We ran r2SCAN+rVV10 on AlInS₃ (Cmc2₁, orthorhombic) and found that its m_h* (∥ b) is 0.73 m_0, its effective hole mass parallel to a is 1.5 m_0 and its hole effective mass along the c axis is 2.3 m_0. We ran r2SCAN on Fe₅NbTi₂B₂ (P4/mbm, tetragonal) and found that its average interband ε₂ between 800 and 2500 nm is 22. When HfNbAg (P4/nmm) is calculated with r2SCAN, the density of states at the Fermi level with spin-orbit coupling is 0.79 per eV per atom. We ran r2SCAN on ZnSeO3 (P21/c) and found that its energy separation between the two highest valence bands is 0.00 eV. When Cs2PbNiBr6 (Fm-3m) is calculated with r2SCAN+U+rVV10, the density of states effective mass for electrons is 5.7 m_0, the N_c at 300 K is 3.4e+20 cm^-3, the energy distance to the next-lowest conduction band with the same spin orientation is 0.00 eV, the m_h* is 0.84 m_0, the hole DOS effective mass is 1.7 m_0 and the effective valence band density of states (300 K) is 5.5e+19 cm^-3. We ran r2SCAN on Cr₆Ta₇ (R3̄m, rhombohedral) and found that its computed band-gap energy (incl. SOC) is 0.00 eV. We ran r2SCAN+rVV10 on PdBa₆S₅ (C2/m, monoclinic) and found that its effective mass m_n* for electrons 5° away from [101̄] is 1.2 m_0, its effective mass m_n* for electrons 5° away from [101] is 1.5 m_0 and its effective electron mass in the b direction is 2.2 m_0. We ran r2SCAN on CoZrLa (P4/nmm, tetragonal) and found that its V/N is 22.2 Å3/atom. We ran r2SCAN on IrTb₂Ba₃O₉ (P3̄m1, trigonal) and found that its energy separation to the next valence band of the same spin is 0.05 eV. When ZnLiKH₄ (P6₃, hexagonal) is calculated with r2SCAN, the V/N is 14.2 Å3/atom. We ran r2SCAN shifted to the HSE06 gap on Mg3MoN4 (C2/m) and found that its refractive index n (λ → ∞) is 2.39, its electronic part of the relative permittivity (ε_el) is 5.72, its refractive index at a wavelength of 589 nm is 2.52, its optical anisotropy Δn in the long-wavelength limit is 0.048, its birefringence (λ = 589 nm) is 0.068 and its V_d is 13. When ordered Ba₀.₅Ca₀.₅Al₂ (P3̄m1, trigonal) is calculated with r2SCAN, the imaginary part of the dielectric constant due to interband transitions at 3 eV is 13 and the imaginary part of the dielectric constant due to interband transitions at 5 eV is 4.5. We ran r2SCAN shifted to the HSE06 gap on Li2PbO3 (C2/c) and found that its b-axis refractive index at 589 nm is 2.24, its n (λ = 589 nm, E at 5° to a) is 2.26 and its refractive index at 589 nm for light polarized nearly perpendicular to the ab plane is 2.28. We ran r2SCAN on CaMgPd4Sn2 (R-3m) and found that its intensity reflection coefficient at 450 nm is 39 %, its intensity reflection coefficient at 550 nm is 47 %, its intensity reflection coefficient at 633 nm is 58 % and its intensity reflection coefficient at 650 nm is 59 %. We ran r2SCAN+rVV10 on ScLiCs₂As₂ (Ibam, orthorhombic) and found that its electron effective mass along the c axis is 0.43 m_0, its electron effective mass along the a axis is 0.75 m_0 and its effective electron mass in the b direction is 1.1 m_0. We ran HSE06 on RuFeSr₂O₆ (C2/m, monoclinic) and found that its computed E_g^dir is 2.41 eV. We ran r2SCAN on RhAsS (P2₁3, cubic) and found that its density of states effective mass for electrons is 6.3 m_0, its N_c at 300 K is 3.9e+20 cm^-3, its energy difference between the first and second conduction bands is 0.00 eV, its m_h* is 0.47 m_0, its hole DOS effective mass is 2.5 m_0 and its effective valence band density of states (300 K) is 9.9e+19 cm^-3. We ran r2SCAN+rVV10 on Rb₈I₃Br₄ (C2/m, monoclinic) and found that its average atomic basin volume of rubidium from Bader analysis is 33.1 Å3, its average atomic basin volume of iodine from Bader analysis is 63.0 Å3 and its average atomic basin volume of bromine from Bader analysis is 52.6 Å3. When GaNb₄C₂ (R3̄m, rhombohedral) is calculated with r2SCAN, the ε_1 at 633 nm is 9.4 and the imaginary part of the relative permittivity at 633 nm is 26. When Ag₂MgY (P6₃/mmc, hexagonal) is calculated with r2SCAN (remark: metallic, and in good metals electrons carry most of the heat), the bulk-to-shear modulus ratio is 2.85, the longitudinal sound velocity v_L is 4.08 km s⁻¹, the sound velocity v_T (shear mode) is 2.00 km s⁻¹, the average sound velocity is 2.24 km s⁻¹, the Θ_D is 239 K and the κ_min is 0.58 W m⁻¹ K⁻¹. We ran HSE06 on SnS (P6₃mc, hexagonal) and found that its computed E_g^dir is 1.33 eV, its computed band-gap energy (incl. SOC) is 0.23 eV and its computed minimum vertical band gap in the presence of SOC is 1.29 eV. In the lab, SnS (alpha-SnS, orthorhombic Pnma) shows a smallest direct gap of 1.3 eV (single crystal, 300 K, spectroscopic ellipsometry). In the lab, SnS (phase not stated) shows a band gap of 1.1 eV (indirect, bulk). When LaCu6Ge2 (P4/mmm) is calculated with r2SCAN, the V/N is 15.2 Å3/atom. We ran r2SCAN on SrBiO2F (P21/m) and found that its energy separation between the two highest valence bands is 0.68 eV. We ran r2SCAN+rVV10 on NbTiSe₄ (P2/m, monoclinic) and found that its electric field gradient (EFG) V_zz at titanium nuclei is -3.19 ×10²¹ V/m², its Ti quadrupolar asymmetry parameter η_Q is 0.24, its modulus of the titanium nuclear quadrupole coupling e²Qq/h is 19.1 MHz, its highest ν_NQR(Ti) is 4.06 MHz, its electric field gradient (EFG) V_zz at niobium nuclei is -6.47 ×10²¹ V/m² and its Nb quadrupolar asymmetry parameter η_Q is 0.16.